DFT results

HSE06@PBE predicts that an ultrathin sheet of ZrSSe (in-plane εxx = εyy = +1%) has a calculated minimum direct energy gap of 2.350 eV.
DFT-PBEsol gives ordered Si0.5Ge0.5O2 in P21/c, No. 14 ((001) biaxial strain, ε∥ = +2.25%, ε⊥ = 0) a calculated minimum direct energy gap of 2.361 eV.
DFT-PBE gives KLaSn2O6 in P4/mmm a calculated minimum direct energy gap of 2.116 eV.
DFT (LDA) predicts that BiNaF6 in Fm-3m, No. 225 (lattice fixed to that of NaSbF6) has a calculated minimum direct energy gap of 3.444 eV.
When MoO3 (orthorhombic alpha-MoO3, Pnma) is measured, the smallest direct gap is 3.2 eV (nanostructure, diffuse reflectance spectroscopy). GW (G0W0 from PBE) predicts that MoO3 in Cmcm has a calculated minimum direct energy gap of 1.470 eV.
When GeO2 (rutile, P42/mnm) at ambient pressure is measured, the band gap is 4.68 eV. DFT-PBEsol predicts that GeO2 in Pa-3 (at 12 GPa) has a calculated minimum direct energy gap of 1.688 eV.
DFT-HSE06 gives SnSi5Ge6 in Pmm2, No. 25 (uniaxial [100] strain of -1.5%) (remark: doubtful: the step to a band edge, which was taken from another method's bands, may not hold here) a calculated minimum direct energy gap of 0.747 eV.
PBE0@PBE gives Al3P2As in P3m1, No. 156 (uniaxial [1-100] strain of +1.5%) a calculated minimum direct energy gap of 3.079 eV.
DFT-HSE06 gives AlB3P4 in P-43m, No. 215 a calculated minimum direct energy gap of 1.622 eV.
DFT-HSE06 gives TiSSe in P3m1, No. 156 (lattice fixed to that of HfSSe) a calculated minimum direct energy gap of 0.947 eV.
PBEsol0 gives Pb2Sn2Se2TeS in P4/mmm (remark: doubtful: the k-points may have missed a band edge, or a crossing of bands) a calculated minimum direct energy gap of 0.911 eV.
HSE06@PBE gives BiSbO4 in Cmmm (-0.8% biaxial strain in the (001) plane) a calculated minimum direct energy gap of 2.885 eV.
DFT (LDA) gives vacancy-ordered double perovskite PtRb2Cl6 in Fm-3m, No. 225 a calculated minimum direct energy gap of 1.554 eV.
Measurements on unstrained MgCl2 (R-3m) find a band gap of 9.2 eV. GW (G0W0 from LDA) predicts that MgCl2 in P42/mnm, No. 136 ((001) biaxial strain, ε = -2%) has a calculated minimum direct energy gap of 7.179 eV.
PBE0+D3(BJ)-ATM predicts that ordered Al0.5Ga0.5VSe4 in C2, No. 5 has a calculated minimum direct energy gap of 1.601 eV.
HSE06@PBE gives AlBN2 in R3m, No. 160 (at 2.5 GPa) a calculated minimum direct energy gap of 5.370 eV.
DFT (LDA) predicts that Ge2Sc2Se5 in P-3m1, No. 164 (lattice fixed to that of Ge2Ga2Se5) has a calculated minimum direct energy gap of 0.618 eV.
DFT-PBE gives SnC in R3m, No. 160 a calculated minimum direct energy gap of 0.691 eV.
B3LYP predicts that Mg3Al3InSc2O12 in Cm, No. 8 has a calculated minimum direct energy gap of 5.915 eV.
PBE+D3(BJ) gives ordered WSe1.5S0.5 in Cm, No. 8 a calculated minimum direct energy gap of 1.336 eV.
As measured, TiO2 (anatase, I41/amd) has a smallest direct gap of 3.5 eV. DFT-HSE06 predicts that TiO2 in P3221, No. 154 has a calculated minimum direct energy gap of 5.148 eV.
Measurements on unstrained SnO2 (P42/mnm) find a band gap of 3.5 eV (approximate). PBE+D3(BJ) gives cassiterite (SnO2) ((001) biaxial strain, ε = +1.6%) a calculated minimum direct energy gap of 0.661 eV.
DFT-PBEsol gives In2GaYN4 in Pm a calculated minimum direct energy gap of 0.738 eV.
DFT-r2SCAN predicts that WMoSTe3 in P3m1 (-2.4% biaxial strain in the (0001) plane) has a calculated minimum direct energy gap of 0.704 eV.